Calculated properties

* Sr₂PdCuAs₂ [P-6m2, #187], neutral copper-on-palladium antisite defect (Cu_Pd), 24 atoms per supercell, pure elements as reference: hybrid DFT (HSE06) (remark: doubtful: it includes the strain energy of another functional's geometry) ΔE_f 0.44 eV
* wurtzite-derived MgGeN₂, iridium replacing germanium (Ir_Ge), sublattice concentration 1/8: optB88-vdW (remark: doubtful: it includes the strain energy of another functional's geometry) ΔE_sub 4.07 eV
* Ni₂Ge [P6₃/mmc, #194], palladium replacing nickel (Pd_Ni) (11-fold site), sublattice concentration 1/24: r2SCAN-L (remark: doubtful: it includes the strain energy of another functional's geometry) ΔE_sub 0.32 eV
* Cu2AgAl3 [P4/mmm]: revTPSS computed E_g 0.00 eV
* ZrMn₂B₂ [I4/mmm, #139], (100) face, 8.4-Å-thick slab: DFT (PBEsol) E_surf 3.19 J/m2
* Ba₂Pt₄NiGe₃ [P-4m2, #115]: optB88-vdW near-Fermi-level density of states (DOS, window half-width ≈ 0.4 eV) 0.755 states/eV per atom
* EuH₂ [Pnma, #62], (010) face, 7.3-Å-thick slab: DFT (r2SCAN) (remark: doubtful: it includes the strain energy of another functional's geometry) E_surf 0.77 J/m2
* WMo [P4/nmm, #129]: hybrid DFT (HSE06) near-Fermi-level density of states (DOS, window half-width ≈ 0.4 eV) 0.388 states/eV per atom
* NbW₃S₇Se [P3m1, #156]: vdW-DF-cx near-Fermi-level density of states (DOS, window half-width ≈ 0.4 eV) 0.206 states/eV per atom
* CaY₂ZrO₆ [R3, #146], barium replacing yttrium (Ba_Y) (site 2 of 2), sublattice concentration 1/8: hybrid DFT (HSE06) (remark: doubtful: it includes the strain energy of another functional's geometry) ΔE_sub 5.88 eV
* RbGeH₃ [P2₁/m, #11]: LAK ΔE_f -0.23 eV atom⁻¹
* Ag₄Cu₃ [C2/m, #12], (001) face, 22.6-Å-thick slab: DFT (r2SCAN) near-Fermi-level density of states (DOS, window half-width ≈ 0.2 eV) 0.291 states/eV per atom
* MnFe₂Ga [Immm, #71]: PBEsol+SOC near-Fermi-level density of states (DOS, window half-width ≈ 0.2 eV) 0.991 states/eV per atom, largest atomic spin magnetic moment 1.986 Bohr magnetons, maximum magnitude of the site-projected orbital moment 0.053 Bohr magnetons
* BaPd₂Au₄ [I4/mmm, #139]: DFT (PBEsol) lowest Γ-point phonon frequency excluding acoustic modes (imaginary reported as negative) 48.18 cm^-1
* CdI₂ [C2/m, #12]: PET-OMAD-S+D3(BJ) (machine-learned potential) V/N 32.3 Å³ per atom; vs experimental value: CdI2 (P3m1): volume = 35.47 Å³/atom (diffraction)
* CaLa₂HfO₆ [P2₁/c, #14], (010) face, 9.0-Å-thick slab: hybrid DFT (HSE06) ⟨d_NN⟩ 2.140 Å, slab thickness between the outermost nuclei 7.741 Å, min. internuclear distance 1.933 Å
* Y2O2BrI [P4mm], sheet, 1 layer: r2SCAN+D3(BJ) directionally averaged hole effective mass (harmonic mean) 0.498 m₀
* SrV₂O₅ [P2₁/m, #11], yttrium replacing strontium (Y_Sr), sublattice concentration 1/4: DFT (r2SCAN) (remark: doubtful) net spin magnetic moment per cell 0.002 Bohr magnetons, largest atomic spin magnetic moment 0.964 Bohr magnetons
* Zr₂SbP [P6₃/mmc, #194], scandium replacing zirconium (Sc_Zr), sublattice concentration 1/16: PET-OMat-S (machine-learned potential) ΔE_sub -0.17 eV
* InGa₅P₆ [P-4m2, #115], neutral interstitial copper (Cuᵢ), 24-atom simulation cell: hybrid DFT (HSE06) computed largest E_g near the Fermi energy 1.124 eV, computed ε(lowest unoccupied) − ε(highest occupied) 0.000 eV
* KRbCd₂F₆ [Fm-3m, #225]: AM05 m_e* 0.44 m₀
* MnAu₅In [P4/mmm, #123]: DFT (PBEsol) mass density 14.84 g cm⁻³, average distance between In and its 8 nearest neighbours 2.876 Å
* CaHg, (110) film, about 10 Å thick, with Zn for the outermost Hg: PBEsol+D3 E_vac − E_F 3.13 eV
* rhombohedral BaBiO₃, sodium replacing bismuth (Na_Bi) (site 2 of 2), sublattice concentration 1/8: hybrid DFT (HSE06) computed largest E_g near the Fermi energy 0.586 eV
* Rh₂CuSi [P4/mmm, #123], gallium replacing silicon (Ga_Si), sublattice concentration 1/8: DFT (PBEsol) ΔE_sub 0.78 eV
* Ga₂AlN₃ [P31m, #157], silicon replacing gallium (Si_Ga) (site 1 of 2), sublattice concentration 1/12: DFT (PBEsol) ΔE_sub 0.41 eV
* Mo12PtAg2Al [P2/m], neutral Mo-on-Ag antisite (site 1 of 2), 32-atom cell: hybrid DFT (HSE06) near-Fermi-level density of states (DOS, window half-width ≈ 0.4 eV) 0.529 states/eV per atom
* VRu₂Zn [Fm-3m, #225], (110) face, 6.3-Å-thick slab: hybrid DFT (HSE06) (remark: doubtful: it includes the strain energy of another functional's geometry) E_surf 2.49 J/m2
* Heusler FeCo2Ge [Fm-3m]: DFT (r2SCAN) near-Fermi-level density of states (DOS, window half-width ≈ 0.4 eV) 0.242 states/eV per atom, electron spin polarization in an energy window around E_F 23.80 %, largest atomic spin magnetic moment 3.142 Bohr magnetons
* RbSrCl₂Br [P4/mbm, #127]: PET-OMAD-S (machine-learned potential) (remark: without LO-TO splitting) maximum zone-center phonon frequency (no LO-TO splitting) 233 cm^-1
* K₄PdP₂S₈ [P-1, #2]: r2SCAN+rVV10 computed largest E_g near the Fermi energy 1.925 eV, computed ε(lowest unoccupied) − ε(highest occupied) 1.925 eV
* Sn₅Ge₅Si₂ [P3m1, #156]: TM computed ε(lowest unoccupied) − ε(highest occupied) 0.000 eV